compound	symmetry	case	measured	functional	remark	volume [Å³ per atom]
rutile SnO2	P42/mnm	-	volume 11.92 Å³/atom (diffraction)	rigid-ion Morse (force field)	-	12.0
WMoS4	P-6m2	-	-	GFN1-xTB (tight binding)	doubtful: it relaxed to a cell whose proportions differ from the given one's by over 8%	17.3
tetragonal ScCdInC2	P-4m2, No. 115	-	-	MACE-MPA-0 (machine-learned potential)	-	17.5
Rh	Fm-3m	-	volume 13.75 Å³/atom (diffraction)	DFT-PBE	-	14.0
hexagonal HfGe	P63/mmc, No. 194	-	-	DFT-PBE	-	21.1
monoclinic TaAsP	P2/m, No. 10	superlattice period 1 + 1	-	DFT-PBE	-	17.2
orthorhombic TaNbN2	Pmm2, No. 25	-	-	DFT-r2SCAN	-	10.8
gallium arsenide (GaAs)	-	-	volume 22.59 Å³/atom (diffraction)	DFT-PBEsol	-	22.7
rhombohedral SnGeTe2	R3m, No. 160	superlattice period 2 + 2	-	PET-OMat-S (machine-learned potential)	-	30.8
monoclinic Mg6SSe5	Cm, No. 8	-	-	DFT-PBE	-	26.2
orthorhombic In2PAs	Pmn21, No. 31	-	-	CHGNet 0.3.0+D3(BJ) (machine-learned potential)	-	26.7
monoclinic In2AlGaAs4	Pm, No. 6	superlattice period 1 + 1	-	MACE-MPA-0 (machine-learned potential)	-	26.6